We ran DFT-PBEsol on rhombohedral Ga2In5P5As2 in R3m, rhombohedral (at 3 GPa) (remark: without LO-TO splitting) and found that its highest Γ-point phonon frequency is 376 cm⁻¹.
We ran HSE12 on A15 SnV3 in Pm-3n, cubic (+1% biaxial strain in the (001) plane) (remark: without LO-TO splitting) and found that its highest Γ-point phonon frequency is 290 cm⁻¹.
We ran DFT-PBEsol on monoclinic Ga2PtRh3 in P2/m, monoclinic (+3% biaxial strain in the (001) plane) (remark: without LO-TO splitting) and found that its highest Γ-point phonon frequency is 248 cm⁻¹.
When tetragonal ordered In0.8Ga0.2P0.8As0.2 in I-4m2, tetragonal (at 0.5 GPa) is calculated with DFT-r2SCAN (remark: without LO-TO splitting), the highest Γ-point phonon frequency is 343 cm⁻¹.
When rhombohedral Zn2IrSr in R3m, rhombohedral (-4.5% biaxial strain in the (0001) plane) is calculated with SevenNet-l3i5 (machine-learned potential) (remark: without LO-TO splitting), the highest Γ-point phonon frequency is 236 cm⁻¹.
We ran DFT-r2SCAN on trigonal Ga5Sb3N6As2 in P3m1, trigonal (remark: doubtful: this method may have relaxed the cell to another structure than the given one; without LO-TO splitting) and found that its highest Γ-point phonon frequency is 681 cm⁻¹.
When theta-aluminium oxide (+2% biaxial strain in the (001) plane) is calculated with DFT-r2SCAN (remark: without LO-TO splitting), the highest Γ-point phonon frequency is 833 cm⁻¹. In the lab, unstrained Al2O3 (corundum, R-3c) shows a highest zone-centre phonon of 751 cm⁻¹ (ceramic, Raman backscattering).
When tetragonal ScMgSi2 in P4/mmm, tetragonal (on the lattice of MgScGe2) is calculated with DFT-HSE06 (remark: without LO-TO splitting), the highest Γ-point phonon frequency is 277 cm⁻¹.
When orthorhombic Mg2SrO3 in Immm, orthorhombic is calculated with DFT-PBEsol (remark: without LO-TO splitting), the highest Γ-point phonon frequency is 560 cm⁻¹.
We ran r2SCAN+D3(BJ) on trigonal ordered In0.5Ga0.5Se in P3m1, trigonal (+1.5% shear strain between [11-20] and [0001]) (remark: without LO-TO splitting) and found that its highest Γ-point phonon frequency is 270 cm⁻¹.
When trigonal Al2Ba2Se5 in P-3m1, trigonal is calculated with DFT (LDA) (remark: without LO-TO splitting), the highest Γ-point phonon frequency is 434 cm⁻¹.
When V3Se2 in I4/mmm (on the lattice of V3Te2) is calculated with rVV10 (remark: without LO-TO splitting), the highest Γ-point phonon frequency is 344 cm⁻¹.